DFT results

[GGA-PBEsol] InGaAlAs3 (Pmm2), +0.75% uniaxial strain along [001]: distance from arsenic to the furthest atom in its first coordination sphere = 2.616 Å
[GGA-PBEsol] Zn5S4Se (R3m), -1% uniaxial strain along [0001]: atomic volume = 19.8 Å³/atom
[GGA-PBE] BaCa₂PbS (P4/mmm): E_form = -1.03 eV atom⁻¹
[PBE+U] K3Ca2VO6 (Fddd): lattice parameter a = 7.190 Å, b = 9.760 Å, unit-cell edge length c = 19.88 Å
[HSE] O₁₀Ta₃V (Pm), pressurized to 10 GPa: calculated smallest direct gap = 3.267 eV
[GGA-PBE] BiPd₄SiY₄ (P4/m): E_form = -0.83 eV atom⁻¹
[LDA] chromium(III) telluride (Cr₂Te₃) (R3̄), +3.6% [0001] uniaxial strain: maximum local spin moment = 2.514 μB, energy difference ΔE with respect to the unstrained lattice = 4.079 meV atom⁻¹, uniaxial stress σ (positive in tension) = 1.688 GPa; vs lab value: Cr2Te3 (P-31c): ordered moment 2.78 μB (for Cr, the largest of three Cr sites, by neutron scattering, on a single crystal)
[PET-OMat-S (machine-learned potential)] MnP-type chromium phosphide, under biaxial strain of -4.5% in the (100) plane: energy difference ΔE with respect to the unstrained lattice = 53.64 meV atom⁻¹, mean in-plane stress σ_∥ (positive = tensile) = -16.71 GPa